CHGNet 0.3.0 (machine-learned potential) gives NaCl-type cupric oxide an atomic volume of 9 Å³/atom. Measurements on CuO (C2/c) find a volume of 10.11 Å³/atom (diffraction).
PBEsol gives InGaPSb (P3m1) (-1.2% biaxial strain parallel to (0001)) an E_strained − E_unstrained of 3.388 meV per atom and a mean in-plane stress (negative in compression) of -1.658 GPa.
MACE-MPA-0 (machine-learned potential) predicts that EuRu4P12 (Im-3) has a wavenumber of the lowest-lying optical phonon at the Brillouin zone centre (negative if imaginary) of 57.91 cm⁻¹.
HSE06@PBE predicts that CdZn₂O₃ (Imm2) has a calculated bandgap of 1.7 eV.